{"formula": "ordered PbS₀.₄Te₀.₆", "sg": "I4/mmm, tetragonal", "xc": "PET-MAD-S 1.6 (machine-learned potential)", "remark": "without LO-TO splitting", "maximum zone-center phonon frequency (no LO-TO splitting) [1/cm]": 195}
{"formula": "C1 Mo2 N3 Ti2", "sg": "Imm2, orthorhombic", "xc": "DFT (PBEsol)", "D(E) averaged from about 0.2 eV below to about 0.2 eV above EF [states/eV per atom]": 0.358}
{"formula": "ordered GaP₀.₆As₀.₄", "sg": "R3m, rhombohedral", "case": "same cell size and shape as Al₅P₃As₂", "xc": "GFN1-xTB (tight binding)", "remark": "without LO-TO splitting", "maximum zone-center phonon frequency (no LO-TO splitting) [1/cm]": 376}
{"formula": "Au2 Br1 O3", "sg": "R3̄m, rhombohedral", "xc": "WC", "remark": "doubtful", "D(E) averaged from about 0.4 eV below to about 0.4 eV above EF [states/eV per atom]": 0.793}
{"formula": "Fe7 Ni1", "sg": "C2/m, monoclinic", "case": "biaxial ε∥ = -1%, (001) plane", "xc": "DFT-LDA", "calculated band gap Eg [eV]": 0.0}
{"formula": "ordered Ga₀.₂₅Al₀.₇₅As", "sg": "R3m, rhombohedral", "xc": "DFT-LDA", "E_form [eV atom⁻¹]": -0.4}
{"formula": "valentinite (antimony trioxide)", "xc": "DFT (PBEsol)", "atomic volume [A^3/atom]": 16, "measured": "volume 16.56 Å³/atom (diffraction)"}
{"formula": "In3GaSe3S", "sg": "P3m1", "case": "at 4 GPa", "xc": "r2SCAN+D3(BJ)", "cell length a [Å]": 3.815, "unit-cell parameter c [Å]": 15.83, "density [g cm⁻³]": 5.686, "avg. NN distance rNN [Å]": 2.529, "shortest Ga–neighbor distance in the first coordination shell [Å]": 2.464, "d_max from Ga to its first coordination shell [Å]": 2.566}